tetragonal ordered Ti<sub>0.5</sub>Zr<sub>0.5</sub> in No. 139
functional: PET-OMAD-S (machine-learned potential)
volume: 19 A^3/atom

cubic SnCoMn<sub>2</sub> in No. 216
functional: WC
mean density of states in a window of roughly ±0.2 eV centred on E<sub>F</sub>: 1.360 states/eV per atom
mean carrier speed at the Fermi energy: 2.090 10⁵ m/s

cubic PdOsP in No. 216
functional: DFT-r2SCAN
heat of formation: -0.2 eV atom⁻¹

rhombohedral Pt<sub>2</sub>PdTe<sub>3</sub>Se<sub>3</sub> in No. 146
functional: DFT-r2SCAN
mean density of states in a window of roughly ±0.4 eV centred on E<sub>F</sub>: 0.361 states/eV per atom

trigonal HgLiCsF<sub>6</sub> in No. 149
functional: DFT-PBEsol
softest optical mode frequency at q = 0 (negative if unstable): -116.4 cm-1

monoclinic PbCaBa<sub>2</sub>Te<sub>4</sub> in No. 10
functional: DFT-HSE06
computed E<sub>g</sub>^dir: 2.569 eV

tetragonal PdNiZr<sub>4</sub> in No. 97
functional: r²SCAN+rVV10
mean density of states in a window of roughly ±0.2 eV centred on E<sub>F</sub>: 1.007 states/eV per atom

tetragonal Al<sub>2</sub>ZnNiSr in No. 107
functional: PET-OMat-S (machine-learned potential)
single-crystal elastic constant C44: 40.28 GPa
Poisson's ratio (Hill): 0.293
polycrystalline longitudinal sound velocity: 4.731 km/s
aggregate shear-wave velocity V<sub>S</sub>: 2.559 km/s
Debye temperature (elastic): 316.1 K

tetragonal NiCo<sub>2</sub>W in No. 123
functional: MACE-MPA-0 (machine-learned potential)
softest optical mode frequency at q = 0 (negative if unstable): 131.5 cm-1

B3 BeSe, +2.25% shear strain between [001] and [110]
functional: DFT-PBEsol
strain energy E<sub>s</sub>: 1.794 meV per atom
shear stress: 1.511 GPa

rhombohedral Sn<sub>3</sub>Mg<sub>5</sub>Se<sub>8</sub> in No. 166
functional: EV93
computed band gap: 0.5 eV

tetragonal TeO<sub>2</sub> in No. 135
functional: HSE06+D3(BJ)
remark: without LO-TO splitting
highest-frequency Γ mode without LO–TO splitting: 835 cm-1
experiment: TeO2 (P41212): highest zone-centre phonon = 786 cm⁻¹ (at 85 K, by Raman scattering, on a single crystal)

tetragonal ZnSrBaN<sub>2</sub> in No. 107
functional: PET-OMat-S (machine-learned potential)
G<sub>H</sub>: 29.62 GPa
Young's modulus (Voigt–Reuss–Hill average): 75.76 GPa
single-crystal elastic constant C11: 95.12 GPa
single-crystal elastic constant C12: 29.91 GPa
single-crystal elastic constant C13: 32.33 GPa
single-crystal elastic constant C33: 143.1 GPa

tetragonal Ni<sub>2</sub>RuY<sub>3</sub> in No. 123
functional: r²SCAN+rVV10
heat of formation: -0.4 eV atom⁻¹

orthorhombic AlCu<sub>4</sub>Ti in No. 65
functional: HSEsol
mean density of states in a window of roughly ±0.2 eV centred on E<sub>F</sub>: 0.223 states/eV per atom
G<sub>H</sub>: 59.86 GPa
Young's modulus (Voigt–Reuss–Hill average): 158.9 GPa
Poisson's ratio (Hill): 0.327
polycrystalline longitudinal sound velocity: 5.656 km/s
aggregate shear-wave velocity V<sub>S</sub>: 2.866 km/s

tetragonal AgCoHf<sub>4</sub> in No. 123
functional: r²SCAN+rVV10
volume: 19 A^3/atom

CaS2 in I4/mcm
functional: DD-r²SCANH
computed band gap: 2.6 eV

LaFeF6 in Fm-3m, -0.8% biaxial strain in the (110) plane
functional: DFT-HSE06
softest optical mode frequency at q = 0 (negative if unstable): -34.11 cm-1

Li2BaSrSb2 in P-3m1, on the lattice of Li2BaCaSb2
functional: PET-OMAD-S+D3(BJ) (machine-learned potential)
softest optical mode frequency at q = 0 (negative if unstable): 86.37 cm-1

tetragonal Ga<sub>2</sub>FeS<sub>4</sub> in No. 111
functional: LAK
remark: not the ground state
maximum site-projected spin moment: 3.453 Bohr magnetons

monoclinic YC<sub>2</sub> in No. 12
functional: DFT-HSE06
mean density of states in a window of roughly ±0.2 eV centred on E<sub>F</sub>: 0.071 states/eV per atom

monoclinic AlGa<sub>2</sub>P<sub>2</sub>As in No. 8, +0.8% uniaxial strain along [100]
functional: optB88-vdW
computed E<sub>g</sub>^dir: 1.250 eV

Ca2PdAgP2 in P-6m2
functional: MACE-MPA-0 (machine-learned potential)
heat of formation: -0.9 eV atom⁻¹

monoclinic ordered GaP<sub>0.4</sub>As<sub>0.6</sub> in No. 5
functional: SOGGA
hole effective mass m<sub>h</sub>* harmonically averaged over directions: 0.143 m_0

tetragonal Zr<sub>2</sub>P<sub>2</sub>S in No. 139
functional: DFT-PBEsol
mean density of states in a window of roughly ±0.2 eV centred on E<sub>F</sub>: 0.230 states/eV per atom

Zr4Te3Se in I4mm
functional: SOGGA11
remark: doubtful: it relaxed to a cell whose proportions differ from the given one's by over 8%
mean density of states in a window of roughly ±0.4 eV centred on E<sub>F</sub>: 0.599 states/eV per atom

monoclinic Al<sub>2</sub>TeS<sub>2</sub> in No. 9
functional: DFT-PBEsol
heat of formation: -0.8 eV atom⁻¹

trigonal Ga<sub>2</sub>InN<sub>3</sub> in No. 156
functional: ωB97X
computed band gap: 6.3 eV

rhombohedral HfZnO<sub>3</sub> in No. 161
functional: DFT-PBEsol
softest optical mode frequency at q = 0 (negative if unstable): 78.72 cm-1
mean high-frequency relative permittivity: 4.831
isotropically averaged refractive index n(λ → ∞): 2.198
birefringence n<sub>∥</sub> − n<sub>⊥</sub> relative to the optic axis: -0.032

SnGe3Si6 in R3m, +2.4% biaxial strain in the (0001) plane, other dimensions held
functional: r²SCAN0
computed band gap: 1.4 eV

rhombohedral ordered ZnSe<sub>0.5</sub>S<sub>0.5</sub> in No. 160
functional: DFT-PBEsol
remark: without LO-TO splitting
highest-frequency Γ mode without LO–TO splitting: 245 cm-1

orthorhombic SbO<sub>2</sub>At in No. 63, -1% biaxial strain in the (001) plane
functional: r²SCAN+D3(BJ)
softest optical mode frequency at q = 0 (negative if unstable): -31.42 cm-1